Calculated properties

Crystal; Space group; System; Method; Remark; Calculated band gap E_g [eV]; lab value
tetragonal Co2FeNi; P4/mmm; -2% uniaxial strain along [100]; DFT (LDA); -; 0.00; -
orthorhombic magnesium germanium nitride; -; +2% biaxial strain in the (100) plane; HSE06@PBE; -; 4.05; MgGeN2 (Pna21): band gap = 4.28 eV (film, optical transmittance)
tetragonal BaCPd2Te; P4mm; -3% biaxial strain in the (001) plane; DFT-PBEsol; -; 0.00; -
half-Heusler yttrium platinum bismuthide; -; +2% uniaxial strain along [111], other dimensions held; optB88-vdW; -; 0.00; -
SnHgSe2; -; sheet; SCAN; -; 1.62; -
Cr2AlAs; P21; -1.5% biaxial strain in the (100) plane; rSCAN; doubtful; 0.00; -
trigonal ordered ZnS0.5Te0.5; P3m1; -; HSE06@PBE; -; 1.10; ZnS0.5Te0.5 (alloy): band gap = 2.36 eV
CuSnF6; R-3; -; DFT (LDA); -; 0.00; -
NaCr2S4; P2/m; -; DFT-PBE; -; 0.00; -
cubic perovskite strontium zirconate; -; -; HSEsol; -; 4.82; -
rhombohedral AlBP2; R3m; at 3 GPa; DFT-PBE; -; 0.33; -
PbSnS2; P3m1; on the lattice of PbZnS2; rev-vdW-DF2; -; 0.00; unstrained PbSnS2 (Pnma): optical gap = 1.05 eV
hexagonal cadmium sulfide; -; -; GW (G0W0@PBE); -; 1.87; band gap = 2.4 eV (greenockite)
PbSi9; I-4; +1.8% shear strain between [110] and [001]; DFT-PBEsol; -; 0.35; -
Pb3ZnSnS5; I4mm; -; DFT (LDA); doubtful: the gap is so narrow that the bands may be crossed or inverted; 0.11; -
monoclinic HfMoO5; C2; at 8 GPa; PBE0@PBE; -; 4.51; -